First-principles data

HSE03 run on ZrTiCo2Bi2 (space group P-4m2) finished: theoretical band gap E_g = 1.06 eV
hybrid DFT (HSE06) run on La2ScAlO6 (space group P-6m2) finished: theoretical band gap E_g = 4.94 eV
GW (G₀W₀@PBEsol) run on rutile ZnF2 (space group P4_2/mnm, No. 136), pressure: 2.5 GPa finished: theoretical band gap E_g = 7.17 eV; vs experiment: ZnF2 (P42/mnm) at ambient pressure: band gap 7.0 eV
rev-vdW-DF2 run on hexagonal FeHfGe (space group P-62m, No. 189), -1% equibiaxial strain in (10-10) finished: theoretical band gap E_g = 0.00 eV
DFT-PBE run on monoclinic Sn6Ge5Si (space group Cm, No. 8) finished: theoretical band gap E_g = 0.00 eV
DFT-PBEsol run on hexagonal K10N3I (space group P-6m2, No. 187), uniaxial strain ∥ [0001]: +3.6% finished: theoretical band gap E_g = 0.00 eV
hybrid DFT (HSE06) run on rhombohedral ScCuO2 (space group R-3m, No. 166), at the lattice parameters of CuInO2 finished: theoretical band gap E_g = 3.73 eV; vs experiment: unstrained ScCuO2 (3-layer polytype, R-3m): optical gap 3.88 eV (powder, UV-vis absorption spectra)
DFT-PBEsol run on YSc3Al3N7 (space group R3m), +3.6% biaxial strain in the (0001) plane, other dimensions held finished: theoretical band gap E_g = 0.32 eV
DFT-PBEsol run on zinc blende FeN (space group F-43m, No. 216) finished: theoretical band gap E_g = 0.00 eV
DFT-PBE run on hexagonal Al3WN4 (space group P-6m2, No. 187) finished: theoretical band gap E_g = 0.00 eV
DFT (LDA) run on corundum-type In2O3 (space group R-3c, No. 167), [1-100]–[0001] shear strain: +1.5% finished: theoretical band gap E_g = 1.08 eV; vs experiment: unstrained In2O3 (corundum type, R-3c): band gap 3.0 eV (approximate)
SCAN run on monoclinic Al2GaInP4 (space group Cm, No. 8) finished: theoretical band gap E_g = 1.84 eV
DFT-PBE run on omeiite (OsAs2) finished: theoretical band gap E_g = 0.58 eV; vs experiment: optical gap 0.9 eV (at 300 K, by optical reflection, on a polycrystal)
LAK run on rhombohedral SnCd5 (space group R32, No. 155), -1% equibiaxial strain in (0001) finished: theoretical band gap E_g = 0.00 eV
HSE06@PBE run on monoclinic Cd3PbSe2Te2 (space group Cm, No. 8) finished: theoretical band gap E_g = 1.43 eV
rev-vdW-DF2 run on hexagonal MoW3Se8 (space group P-6m2, No. 187), +3% [11-20] uniaxial strain, lateral dimensions fixed finished: theoretical band gap E_g = 0.82 eV
HSE06@PBE run on GeZr2O6 (space group C2) finished: theoretical band gap E_g = 6.18 eV
DFT-PBE run on Cr2OTeCl2 (space group Pmm2) finished: theoretical band gap E_g = 0.00 eV
HSEsol run on hexagonal WS3 (space group P6/mmm, No. 191) finished: theoretical band gap E_g = 0.00 eV
DFT-PBEsol run on monoclinic PdPtF8 (space group C2, No. 5), uniaxial strain ∥ [100]: +1% finished: theoretical band gap E_g = 0.67 eV
DFT (r2SCAN) run on hexagonal CdS (space group P6_3mc, No. 186) finished: theoretical band gap E_g = 1.51 eV; vs experiment: CdS (zincblende, F-43m): band gap 2.53 eV (300 K, direct)
DFT-PBEsol run on monoclinic Cu8Cs3Se6 (space group C2/m, No. 12), -0.5% equibiaxial strain in (001) finished: theoretical band gap E_g = 0.00 eV
PBE+D3(BJ) run on tetragonal CaCs2H2Cl2 (space group P4/mmm, No. 123) finished: theoretical band gap E_g = 3.73 eV
optB88-vdW run on orthorhombic WCdMg2Te6 (space group Imm2, No. 44) finished: theoretical band gap E_g = 0.00 eV